Simulation summary

compound  symmetry  case  method  result  measured
zircon-type ScPO4  I41/amd  -  PBEsol  unit-cell parameter a 6.585 Å; unit cell dimension c 5.787 Å; mass density 3.704 g cm⁻³; mean distance to the closest neighbouring atom 1.646 Å  a = 6.571, c = 5.789 Å (xenotime (zircon-type) tetragonal, 300 K, powder XRD), density 3.7 g/cm³ (tetragonal)
Bi$_{4}$NI  No. 156  -  rev-vdW-DF2  unit-cell parameter a 3.945 Å; unit cell dimension c 25.58 Å; mass density 9.410 g cm⁻³; mean distance to the closest neighbouring atom 2.898 Å  -
NbO$_{2}$  No. 194  -  PBE+D3(BJ)  unit-cell parameter a 2.962 Å; unit cell dimension c 9.746 Å; mass density 5.602 g cm⁻³; mean distance to the closest neighbouring atom 2.075 Å  NbO2 (I41/a): density 5.9 g/cm³ (single crystal, 293 K)
CdS  P3m1  -3% biaxial strain in the (0001) plane  r2SCAN  unit-cell parameter a 4.037 Å; unit cell dimension c 34.90 Å; mass density 4.871 g cm⁻³; mean distance to the closest neighbouring atom 2.522 Å; minimum distance from S to its nearest neighbors 2.521 Å; d$_{max}$ from S to its first coordination shell 2.527 Å  unstrained CdS (greenockite, hexagonal, P63mc): density 4.82 g/cm³
Ge2BiSb3Te8  R3m  -0.75% biaxial strain in the (0001) plane  rev-vdW-DF2  unit-cell parameter a 4.268 Å; unit cell dimension c 83.33 Å; mass density 6.594 g cm⁻³; mean distance to the closest neighbouring atom 2.999 Å; minimum distance from Te to its nearest neighbors 2.846 Å; d$_{max}$ from Te to its first coordination shell 3.256 Å  -
GeS  No. 63  -  rev-vdW-DF2  unit-cell parameter a 3.866 Å; lattice parameter b 10.80 Å; unit cell dimension c 3.866 Å; mass density 4.307 g cm⁻³; mean distance to the closest neighbouring atom 2.387 Å; minimum Ge–neighbor distance d$_{min}$ 2.387 Å  GeS (amorphous): density 3.31 g/cm³ (red-brown form, specific gravity)
zincochromite (ZnCr$_{2}$O$_{4}$)  -  no spin  PBEsol  unit-cell parameter a 8.134 Å; mass density 5.761 g cm⁻³; mean distance to the closest neighbouring atom 1.909 Å  ZnCr2O4 (cubic, Fd-3m): density 5.3 g/cm³ (288 K); ZnCr2O4 (spinel, Fd-3m): a = 8.327 Å (X-ray diffraction)
MgZnSe$_{2}$  No. 166  -  PBE  unit-cell parameter a 3.850 Å; unit cell dimension c 18.84 Å; mass density 5.100 g cm⁻³; mean distance to the closest neighbouring atom 2.707 Å  -